{"formula": "α-NaAlO2", "case": "ε_[1-100] = +0.5%, uniaxial", "xc": "PBE", "lowest ω_opt(Γ) (< 0 if imaginary) [1/cm]": 188.5, "orientationally averaged electronic relative permittivity εr,∞": 2.976, "n∞ (orientational average)": 1.725, "measured": "unstrained NaAlO2 (Pna21): refractive index 1.566 (at 589 nm)"}
{"formula": "SrTiO3", "sg": "Amm2", "xc": "PET-MAD-S 1.6 (machine-learned potential)", "mean atomic volume [Å3/atom]": 12, "measured": "SrTiO3 (Pm-3m): volume 11.91 Å³/atom (diffraction)"}
{"formula": "hexagonal KAs4O6I", "sg": "P6/mmm", "xc": "r2SCAN", "computed energy gap [eV]": 2.8}
{"formula": "rhombohedral NaBiO2", "sg": "R-3m", "xc": "PBE", "mean atomic volume [Å3/atom]": 16, "measured": "NaBiO2 (C2/c): volume 15.60 Å³/atom (diffraction)"}
{"formula": "tetragonal ordered Ga0.5Al0.5P", "sg": "P-4m2", "case": "biaxial ε∥ = +1.5%, (001) plane", "xc": "RPBE", "mean atomic volume [Å3/atom]": 22}
{"formula": "trigonal TiMoN2", "sg": "P-3m1", "xc": "r2SCAN", "remark": "doubtful: it includes the strain energy of another functional's geometry", "formation energy from the elements [eV atom⁻¹]": -1.1}
{"formula": "Mo3Ir3Ge2Si", "sg": "P-6", "case": "on the lattice of Mo3Co3Ge2Si", "xc": "LDA", "D(E) averaged from about 0.2 eV below to about 0.2 eV above EF [states/eV per atom]": 0.765}
{"formula": "trigonal ordered Ga0.75Al0.25N", "sg": "P3m1", "case": "pressurized to 5 GPa", "xc": "GFN1-xTB (tight binding)", "mean atomic volume [Å3/atom]": 12}